Computed values

AgAsCa (space group P6₃mc, No. 186) by LDA => E_form -0.8 eV atom⁻¹
Ag₂CdSe₄Sn (space group I4̄2m, No. 121) by evGW0@r2SCAN => calculated smallest direct gap 0.557 eV
Hg5SSe2Te2 (space group R3m) by rVV10 => mean atomic volume 33 A^3/atom
Fe₃GaSi₂ (space group P6/mmm, No. 191) by PBEsol => magnetic moment 0.0 μB/atom
KS₂Tb (space group R3̄m, No. 166) by PBEsol => lattice parameter a 4.014 Å, c 21.71 Å, D_calc 4.311 g/cm3, mean nearest-neighbour distance 2.848 Å, average bond length from Tb to its 6 closest atoms 2.744 Å; vs expt.: a = 4.052 Å (single crystal, single-crystal X-ray diffraction)
Cr₃Si (space group Fm3̄m, No. 225), +1.6% uniaxial deformation along [001], cell otherwise fixed by r2SCAN-L (remark: doubtful) => calculated energy gap 0.0 eV; vs expt.: unstrained Cr3Si (A15, Pm-3n): band gap 0 eV (metallic, no gap)
CaF₆InV (space group P312, No. 149), -1.5% uniaxial strain parallel to [0001] by r2SCAN => magnetic moment 0.2 μB/atom
rhombohedral perovskite AlBiO₃, +2.4% (112̄0) biaxial strain by MACE-MPA-0+D3(BJ) (machine-learned potential) => mean atomic volume 12 A^3/atom
Ga₃Ru₂ (space group I4/mmm, No. 139), +1.5% uniaxial strain parallel to [100] by OFR2 => density of states N(E) averaged over approximately EF ± 0.2 eV 0.391 states/eV per atom, E_strained − E_unstrained 1.315 meV/atom, tension-positive uniaxial stress 3.378 GPa
CuKNa₄O₂Se (space group P4/mmm, No. 123), +3% uniaxial strain parallel to [001] by r2SCAN => lattice parameter a 4.595 Å, c 8.973 Å, D_calc 2.678 g/cm3, mean nearest-neighbour distance 2.294 Å, minimum distance from Cu to its nearest neighbors 1.795 Å, distance from Cu to its farthest first-shell neighbor 1.795 Å
Hg₂LiS₂Se₂Tl (space group C2, No. 5) by r2SCAN => E_form -0.5 eV atom⁻¹
BaSn₂ (space group Fd3̄m, No. 227) by PBEsol => E_form -0.6 eV atom⁻¹
MgZrIrTl (space group F-43m) by PBEsol => B0 138 GPa
As₂CSc₂Y₂ (space group I4/mmm, No. 139) by PBEsol => density of states N(E) averaged over approximately EF ± 0.2 eV 0.838 states/eV per atom, G_VRH 58.85 GPa, isotropic Young's modulus in the Voigt–Reuss–Hill (VRH) scheme 147.0 GPa, second-order elastic constant C11 208.4 GPa, second-order elastic constant C12 37.09 GPa, second-order elastic constant C13 46.29 GPa
AsGe₂P₂SbZn₂ (space group P1, No. 1), +2.4% (001) biaxial strain by LDA => E_strained − E_unstrained 8.591 meV/atom, mean in-plane stress (negative in compression) 2.536 GPa
SnTi₅ (space group Cmmm, No. 65) by PET-OMAD-S (machine-learned potential) (remark: doubtful: it relaxed to a cell whose proportions differ from the given one's by over 8%) => minimum optical phonon frequency ω_min at the Γ point (imaginary modes negative) 126.7 cm⁻¹